Compound & Symmetry & expt. & Functional & Result \\
\hline
Cl$_{6}$TiTl$_{3}$ & P2$_{1}$/c, no. 14 & - & HSE06 hybrid DFT & theoretical smallest direct band-gap energy E$_{g}$,dir 2.54 eV; theoretical SOC-corrected band gap 2.51 eV \\
C4H7O2N & P21 & - & HSE06 hybrid DFT & theoretical smallest direct band-gap energy E$_{g}$,dir 6.52 eV; theoretical SOC-corrected band gap 6.52 eV \\
Co$_{3}$F$_{8}$Ni & P1, no. 1 & - & HSE06 hybrid DFT & theoretical smallest direct band-gap energy E$_{g}$,dir 4.90 eV \\
Si(SO4)2 & C2/m & - & HSE06 hybrid DFT & theoretical smallest direct band-gap energy E$_{g}$,dir 7.56 eV; theoretical SOC-corrected band gap 7.39 eV \\
CrPaS$_{4}$ & C2/c, no. 15 & - & HSE06 hybrid DFT & theoretical smallest direct band-gap energy E$_{g}$,dir 2.21 eV; theoretical SOC-corrected band gap 2.00 eV \\
BaFKO & R3m, no. 160 & - & HSE06 hybrid DFT & theoretical smallest direct band-gap energy E$_{g}$,dir 5.27 eV; theoretical SOC-corrected band gap 4.65 eV \\
La$_{5}$NaSe$_{8}$ & I$\bar{4}$, no. 82 & - & HSE06 hybrid DFT & theoretical smallest direct band-gap energy E$_{g}$,dir 2.40 eV; theoretical SOC-corrected band gap 2.23 eV; theoretical minimum direct band gap with spin-orbit coupling 2.23 eV \\
Ag$_{2}$SeSnTe$_{2}$ & Cmc2$_{1}$, no. 36 & - & HSE06 hybrid DFT & theoretical smallest direct band-gap energy E$_{g}$,dir 0.54 eV; theoretical SOC-corrected band gap 0.37 eV; theoretical minimum direct band gap with spin-orbit coupling 0.37 eV \\
MgO$_{5}$Sn$_{2}$ & Cmcm, no. 63 & - & GW (G0W0@r2SCAN) & theoretical smallest direct band-gap energy E$_{g}$,dir 4.55 eV; Z factor at the valence band edge 0.78; Z$_{CBM}$ 0.84; theoretical SOC-corrected band gap 4.40 eV; theoretical minimum direct band gap with spin-orbit coupling 4.56 eV \\
F$_{6}$Sn$_{2}$Zn & P2$_{1}$/c, no. 14 & - & HSE06 hybrid DFT & theoretical smallest direct band-gap energy E$_{g}$,dir 5.26 eV; theoretical SOC-corrected band gap 5.08 eV; theoretical minimum direct band gap with spin-orbit coupling 5.21 eV \\
UBr₂Cl & Cmcm & - & r2SCAN+rVV10 & theoretical smallest direct band-gap energy E$_{g}$,dir 0.61 eV; theoretical SOC-corrected band gap 0.45 eV \\
Ag3TeS3Cl & R3m & - & HSE06 hybrid DFT & theoretical smallest direct band-gap energy E$_{g}$,dir 2.45 eV; theoretical SOC-corrected band gap 2.18 eV; theoretical minimum direct band gap with spin-orbit coupling 2.37 eV \\
magnesium pyrosulfate & P$\bar{1}$, no. 2 & - & GW (G0W0@r2SCAN) & theoretical smallest direct band-gap energy E$_{g}$,dir 10.11 eV; Z factor at the valence band edge 0.82; Z$_{CBM}$ 0.87 \\
BaBiCuSe$_{3}$ & P2$_{1}$/m, no. 11 & - & HSE06 hybrid DFT & theoretical smallest direct band-gap energy E$_{g}$,dir 1.55 eV; theoretical SOC-corrected band gap 0.91 eV; theoretical minimum direct band gap with spin-orbit coupling 0.94 eV \\
AlNbO4 & P2/c & - & HSE06 hybrid DFT & theoretical smallest direct band-gap energy E$_{g}$,dir 4.90 eV; theoretical SOC-corrected band gap 4.75 eV \\
CdF$_{6}$NaRb$_{2}$ & Fm$\bar{3}$m, no. 225 & - & HSE06 hybrid DFT & theoretical smallest direct band-gap energy E$_{g}$,dir 0.29 eV \\
trigonal MnCeI$_6$ & P$\bar{3}$1m & - & HSE06 hybrid DFT & theoretical smallest direct band-gap energy E$_{g}$,dir 1.57 eV; theoretical SOC-corrected band gap 1.36 eV \\
FrGdMo$_{2}$O$_{8}$ & P$\bar{3}$m1, no. 164 & - & HSE06 hybrid DFT & theoretical smallest direct band-gap energy E$_{g}$,dir 5.54 eV; theoretical SOC-corrected band gap 5.46 eV \\
Ag2Bi2PdO6 & C2/m & - & HSE06 hybrid DFT & theoretical smallest direct band-gap energy E$_{g}$,dir 1.65 eV; theoretical SOC-corrected band gap 1.32 eV; theoretical minimum direct band gap with spin-orbit coupling 1.58 eV \\
Cu$_{2}$F$_{8}$NaSn & Cmmm, no. 65 & - & HSE06 hybrid DFT & theoretical smallest direct band-gap energy E$_{g}$,dir 0.36 eV \\
Cd$_{2}$ClP$_{3}$ & C2/c, no. 15 & band gap 1.87 eV (powder) & HSE06 hybrid DFT & theoretical smallest direct band-gap energy E$_{g}$,dir 2.36 eV; theoretical SOC-corrected band gap 1.90 eV \\
CuRb$_{2}$Se$_{4}$V & Fddd, no. 70 & - & HSE06 hybrid DFT & theoretical smallest direct band-gap energy E$_{g}$,dir 2.19 eV; theoretical SOC-corrected band gap 1.95 eV \\
S$_{3}$TiTl$_{2}$ & P2$_{1}$/m, no. 11 & - & r2SCAN+rVV10 & theoretical smallest direct band-gap energy E$_{g}$,dir 0.55 eV; theoretical SOC-corrected band gap 0.48 eV \\
C$_{13}$H$_{10}$CrO$_{5}$ & P$\bar{1}$, no. 2 & - & HSE06 hybrid DFT & theoretical smallest direct band-gap energy E$_{g}$,dir 3.21 eV; theoretical SOC-corrected band gap 3.19 eV \\
N$_{8}$O$_{6}$P$_{6}$Ra$_{3}$ & P$\bar{3}$, no. 147 & - & HSE06 hybrid DFT & theoretical smallest direct band-gap energy E$_{g}$,dir 5.88 eV; theoretical SOC-corrected band gap 5.88 eV; theoretical minimum direct band gap with spin-orbit coupling 5.88 eV \\
CuAg₂CeCl₈ & P-1 & - & HSE06 hybrid DFT & theoretical smallest direct band-gap energy E$_{g}$,dir 1.61 eV \\
TlGeBrF2 & P21/m & - & HSE06 hybrid DFT & theoretical smallest direct band-gap energy E$_{g}$,dir 3.95 eV; theoretical SOC-corrected band gap 3.71 eV; theoretical minimum direct band gap with spin-orbit coupling 3.84 eV \\
Cs$_{8}$Ga$_{5}$H$_{15}$ & Fd$\bar{3}$, no. 203 & - & HSE06 hybrid DFT & theoretical smallest direct band-gap energy E$_{g}$,dir 3.44 eV; theoretical SOC-corrected band gap 3.41 eV \\
Co$_{2}$O$_{6}$Sr$_{3}$ & C2/c, no. 15 & - & HSE06 hybrid DFT & theoretical smallest direct band-gap energy E$_{g}$,dir 2.76 eV \\
C$_{14}$H$_{20}$O$_{3}$ & P$\bar{1}$, no. 2 & - & r2SCAN+rVV10 & theoretical smallest direct band-gap energy E$_{g}$,dir 3.95 eV \\
BCuF$_{5}$ & C2/c, no. 15 & - & HSE06 hybrid DFT & theoretical smallest direct band-gap energy E$_{g}$,dir 5.15 eV \\
Br$_{6}$CdMgPb & P$\bar{3}$1c, no. 163 & - & r2SCAN+rVV10 & theoretical smallest direct band-gap energy E$_{g}$,dir 3.56 eV; theoretical SOC-corrected band gap 2.84 eV \\